Computed values

Measurements on SiC (R3m) find a volume of 10.37 Å³/atom (24-layer polytype, diffraction). When 24R-SiC (R3m) is calculated with Vashishta (force field), the volume is 10 Å³/atom.
When SnTl2Te3 (C2/m) (+1.2% biaxial strain in the (001) plane) is calculated with LDA, the volume is 34 Å³/atom.
When a nanosheet of WS2 (+3% biaxial strain in its plane) is calculated with Stillinger-Weber (force field), the lowest optical phonon at the zone centre (negative if imaginary) is 275.5 cm⁻¹.
We ran PET-OMAD-S (machine-learned potential) on TiZr2N3 (P2/m) and found that its lowest optical phonon at the zone centre (negative if imaginary) is 143.1 cm⁻¹.
As measured, Ge (P43212) has a volume of 20.45 Å³/atom (diffraction). When Ge (P4_32_12) is calculated with PBE, the volume is 22 Å³/atom.
We ran PBEsol on AlInMgO4 (R3m) (+1.5% uniaxial strain along [0001], other dimensions held) and found that its mean distance to the nearest neighbour is 1.958 Å, its shortest distance from O to its first shell of neighbours is 1.879 Å and its longest distance from O to its first shell of neighbours is 2.190 Å.
When InGe2N (P6_3/mmc) is calculated with PBE, the volume is 18 Å³/atom.
We ran MACE-MPA-0+D3(BJ) (machine-learned potential) on ZnSnO3 (P2/c) (-1% biaxial strain in the (001) plane) and found that its volume is 11 Å³/atom.